Simulation summary

According to r2SCAN+U, MoO₆Zr₂ (P1̄) (remark: without scattering by spins) has a lattice thermal conductivity along a at 300 K by the Boltzmann equation in r2SCAN+U of 23.12 W/(m K), a lattice thermal conductivity along b at 300 K by the Boltzmann equation in r2SCAN+U of 13.64 W/(m K), a lattice thermal conductivity along c at 300 K by the Boltzmann equation in r2SCAN+U of 17.16 W/(m K), a lattice thermal conductivity in its best direction at 300 K by the Boltzmann equation in r2SCAN+U of 23.12 W/(m K) and a mean lattice thermal conductivity with one isotope of each element at 300 K by the Boltzmann equation in r2SCAN+U of 18.11 W/(m K).
At the r2SCAN+U level, FeMnO₅Y (Pbam) (remark: without scattering by spins) shows a lattice thermal conductivity along a at 300 K by the Boltzmann equation in r2SCAN+U of 7.10 W/(m K), a lattice thermal conductivity along b at 300 K by the Boltzmann equation in r2SCAN+U of 10.24 W/(m K), a lattice thermal conductivity along c at 300 K by the Boltzmann equation in r2SCAN+U of 12.42 W/(m K), a lattice thermal conductivity in its best direction at 300 K by the Boltzmann equation in r2SCAN+U of 12.42 W/(m K) and a mean lattice thermal conductivity with one isotope of each element at 300 K by the Boltzmann equation in r2SCAN+U of 9.96 W/(m K).
Experimentally, CuFeO2 (R-3m) has a thermal conductivity of 6 W/(m K) (304 K). At the r2SCAN+U level, delafossite CuFeO2 (R-3m) (remark: without scattering by spins) shows a lattice thermal conductivity along a at 300 K by the Boltzmann equation in r2SCAN+U of 16.97 W/(m K), a lattice thermal conductivity along b at 300 K by the Boltzmann equation in r2SCAN+U of 16.97 W/(m K), a lattice thermal conductivity along c at 300 K by the Boltzmann equation in r2SCAN+U of 32.63 W/(m K), a lattice thermal conductivity in its best direction at 300 K by the Boltzmann equation in r2SCAN+U of 32.63 W/(m K) and a mean lattice thermal conductivity with one isotope of each element at 300 K by the Boltzmann equation in r2SCAN+U of 22.52 W/(m K).
At the r2SCAN+U level, nickel stannate (NiSnO₃) (R3̄) (remark: without scattering by spins) shows a lattice thermal conductivity along a at 300 K by the Boltzmann equation in r2SCAN+U of 13.69 W/(m K), a lattice thermal conductivity along b at 300 K by the Boltzmann equation in r2SCAN+U of 13.69 W/(m K), a lattice thermal conductivity along c at 300 K by the Boltzmann equation in r2SCAN+U of 14.58 W/(m K), a lattice thermal conductivity in its best direction at 300 K by the Boltzmann equation in r2SCAN+U of 14.58 W/(m K) and a mean lattice thermal conductivity with one isotope of each element at 300 K by the Boltzmann equation in r2SCAN+U of 14.27 W/(m K).